Ni2Ti4O (No. 227) by BLYP → spin moment per Ti atom 0.15 Bohr magnetons, spin moment per Ni atom 0.08 Bohr magnetons
Sc2Al (P63/mmc) by revPBE+D3 → V/N 20.1 Å³ per atom
D023 hafnium trialuminide (No. 139) by rVV10 → formation energy per atom -0.39 eV per atom; vs experiment: formation enthalpy -148 kJ/mol (powder, 300 K, high-temperature direct drop calorimetry)
orthorhombic copper germanate (No. 51) by DFT-HSE06 → calculated lowest direct bandgap 4.18 eV; vs experiment: CuGeO3 (dehydrated dioptase type, R-3): band gap 3.47 eV (powder, 300 K, UV-VIS reflectance)